Computed values

tetragonal GaAl$_{4}$N$_{2}$P$_{3}$ [I-4m2] by HSE06 -> calculated smallest direct gap 0.581 eV
Ag2In5Al [I4/mmm] by MACE-MPA-0 (machine-learned potential) -> formation energy 0.09 eV atom⁻¹
trigonal Mg$_{4}$CdZnO$_{6}$ [P-3m1], -0.8% strain applied along the [0001] axis by r2SCAN -> κ$_{L}$ (⊥ c, 300 K) 11.95 W m-1 K-1
monoclinic Pd$_{4}$Ag [C2/m] by HSE06 -> volume per atom 15.4 A^3/atom
hexagonal NaBeAs [P-6m2] by PBEsol (remark: doubtful; without LO-TO splitting) -> highest optical phonon frequency at Γ 589 cm⁻¹
hexagonal RuCu$_{3}$ [P-6m2] by MACE-MPA-0 (machine-learned potential) -> bulk modulus 159 GPa
tetragonal NaN$_{3}$ [I4/mcm] by HSE06 -> calculated band gap 4.99 eV
triclinic Zn$_{2}$Hf$_{2}$SO$_{5}$ [P1] by RS-DDH -> calculated band gap 4.04 eV
tetragonal MgGa$_{2}$GeN$_{4}$ [I-4] by PET-MAD-S 1.6 (machine-learned potential) -> formation energy -0.68 eV atom⁻¹
cubic Al$_{2}$RuPd [Fm-3m] by PBEsol -> volume per atom 13.4 A^3/atom
K2SrLa3Ca6 [I4mm] by HSE06 -> volume per atom 48.2 A^3/atom
cubic AgSn$_{2}$ [Fm-3m] by MS-B86bl (remark: doubtful) -> N(E) within ~0.2 eV of E$_{F}$ 0.508 states/eV per atom, average v$_{F}$ 10.64 10⁵ m/s
LuScAs2O8 [I-4m2] by HSE06 -> calculated smallest direct gap 6.022 eV
tetragonal ScYInGa [P4mm] by PBEsol -> Debye temperature from elastic constants 259.6 K
K2S [P42/mnm] by LDA -> volume per atom 37.1 A^3/atom [expt.: K2S (Fm-3m): volume = 33.65 Å³/atom (diffraction)]
TaAu5 [P-62m] by EAM (force field) -> bulk modulus 150 GPa